With DFT (r2SCAN), we obtain for Mg2Al3B10 in P6/mmm a lattice constant a of 3.022 Å and a lattice constant c of 16.67 Å.
With DFT (r2SCAN), we obtain for gallium on the tin site in monoclinic Ni₆SnSe₂ in Cm (1/4 substitution) a lattice constant a of 5.149 Å, a lattice constant b of 5.149 Å, a lattice constant c of 9.625 Å, a mean distance from the doped site to its 12 nearest neighbours of 2.539 Å and a change in volume per atom of -1.403 %.
Calculations on bromine on the oxygen site (site 4 of 4) in monoclinic Ba₂VO₄ in P2₁/c (1/16 substitution) with hybrid DFT (HSE06) yield a lattice constant a of 6.193 Å, a lattice constant b of 7.673 Å, a lattice constant c of 12.21 Å, a mean distance from the doped site to its nearest neighbour of 2.733 Å and a change in volume per atom of 7.568 %.
With DFT (r2SCAN), we obtain for selenium on the sulfur site in trigonal Pb₂SnSTe₂ in P-3m1 (1/4 substitution) a lattice constant a of 4.464 Å, a lattice constant c of 10.93 Å, a mean distance from the doped site to its 6 nearest neighbours of 3.090 Å and a change in volume per atom of 0.852 %.
Calculations on tetragonal HfIrCoAl in I-4m2 with DFT (r2SCAN) yield a lattice constant a of 4.376 Å, a lattice constant c of 6.190 Å, a density of 12.79 g/cm³, a mean distance to the nearest neighbour of 2.680 Å and a mean distance from Al to its 8 nearest neighbours of 2.680 Å.
Calculations on zinc on the platinum site (site 2 of 2) in orthorhombic Pt₃Si in Pnma (1/24 substitution) with DFT (r2SCAN) yield a lattice constant a of 5.656 Å, a lattice constant b of 7.565 Å, a lattice constant c of 5.562 Å, a mean distance from the doped site to its 2 nearest neighbours of 2.659 Å and a change in volume per atom of 0.242 %.
With hybrid DFT (HSE06), we obtain for monoclinic Ca₃Ag₂F₈ in P2/m a lattice constant a of 6.853 Å, a lattice constant b of 3.660 Å, a lattice constant c of 9.685 Å, a density of 3.337 g/cm³, a mean distance to the nearest neighbour of 2.272 Å and a β of the conventional cell of 88.74 °.
With DFT (r2SCAN), we obtain for tetragonal Sr₂AuAl₇ in P4mm a lattice constant a of 4.354 Å and a lattice constant c of 11.44 Å.
Calculations on KClF2 in R-3m with DFT (r2SCAN) yield a lattice constant a of 4.338 Å and a lattice constant c of 16.83 Å.
Calculations on tetragonal ZrCuAl₂ in P4/mmm with DFT (r2SCAN) yield a lattice constant a of 4.044 Å and a lattice constant c of 3.966 Å.
With DFT (r2SCAN), we obtain for magnesium on the lithium site in tetragonal Li₂LaAlO₄ in I-42m (1/8 substitution) a lattice constant a of 5.270 Å, a lattice constant c of 6.574 Å, a mean distance from the doped site to its 4 nearest neighbours of 1.978 Å and a change in volume per atom of 1.573 %.
Calculations on bismuth on the silicon site in monoclinic Li₄Ca₂MgSi₂N₆ in C2/m (1/4 substitution) with DFT (r2SCAN) yield a lattice constant a of 6.081 Å, a lattice constant b of 10.11 Å, a lattice constant c of 5.650 Å, a mean distance from the doped site to its 4 nearest neighbours of 2.188 Å and a change in volume per atom of 8.213 %.
With DFT (r2SCAN), we obtain for tetragonal Ti₃RuPd₄ in P4/mmm a lattice constant a of 3.182 Å and a lattice constant c of 11.87 Å.
Calculations on tetragonal La₂Ni₂Ga in P4/mbm with DFT (r2SCAN) yield a lattice constant a of 7.362 Å and a lattice constant c of 3.899 Å.
Calculations on tetragonal V₂MoPd in P4/mmm with DFT (r2SCAN) yield a lattice constant a of 3.082 Å, a lattice constant c of 6.013 Å, a density of 8.843 g/cm³, a mean distance to the nearest neighbour of 2.620 Å and a shortest distance between two atoms of 2.592 Å.
With r2SCAN+rVV10, we obtain for monoclinic SnC₂O₄ in C2/c a lattice constant a of 10.26 Å, a lattice constant b of 5.427 Å and a lattice constant c of 8.162 Å. Experimentally, it has a = 10.33, b = 5.48, c = 8.2 Å (powder X-ray diffraction, on the paper's own axes).